First-principles data

crystal  symmetry  case  functional  remark  result  experimental value
MgTi<sub>2</sub>O<sub>4</sub> spinel  Fd-3m  +1% strain applied along the [001] axis  PBEsol+DMFT  -  calculated band gap 0.00 eV  -
1T-HfSe<sub>2</sub>  -  +1% strain applied along the [0001] axis  HSE06+D3(BJ)  -  calculated smallest direct gap 2.242 eV  unstrained HfSe2 (1T, P-3m1): smallest direct gap = 2.02 eV (reflectivity)
Lu<sub>2</sub>SiSe  P4/mmm  -  MS-B86bl  -  formation energy -1.17 eV/atom  -
Ca<sub>4</sub>AsSbO  I4mm  -  hybrid DFT (HSE06)  -  calculated band gap 1.83 eV  -
chalcopyrite AgAlSe<sub>2</sub>  -  -  DFT (LDA)  doubtful: it includes the strain energy of another functional's geometry  formation energy -0.55 eV/atom  -
Zn2SeTe  I-42d  -  r2SCANh  -  calculated band gap 2.31 eV  ZnSe0.5Te0.5 (alloy, F-43m): band gap = 2.12 eV
trigonal silver dicyanamide (AgC<sub>2</sub>N<sub>3</sub>)  -  +1% strain applied along the [1-100] axis  DFT (PBEsol)  doubtful: two programs disagree under PBEsol  volume 14.6 Å³/atom  unstrained AgC2N3 (Pnma): volume = 14.53 Å³/atom (diffraction)
In<sub>3</sub>BPSb<sub>3</sub>  R3m  -  SG4  -  density of states within about 0.2 eV of the Fermi level 0.121 states/eV per atom  -
BaAlGaSe<sub>4</sub>  Ama2  +3% axial strain along [001] at fixed cross-section  DD-RSH-CAM  -  calculated smallest direct gap 4.101 eV  -
SnSi<sub>2</sub>  P3m1  (0001) plane strained biaxially by +3.6%  DFT (r2SCAN)  doubtful: the gap is so narrow that the bands may be crossed or inverted  calculated smallest direct gap 0.145 eV  -
La<sub>4</sub>BiAsSb<sub>2</sub>  P2/m  -  PET-OMAD-S (machine-learned potential)  -  formation energy -1.09 eV/atom  -
LaNi2AsN  Cmcm  -  optB86b-vdW  -  density of states within about 0.4 eV of the Fermi level 0.701 states/eV per atom  -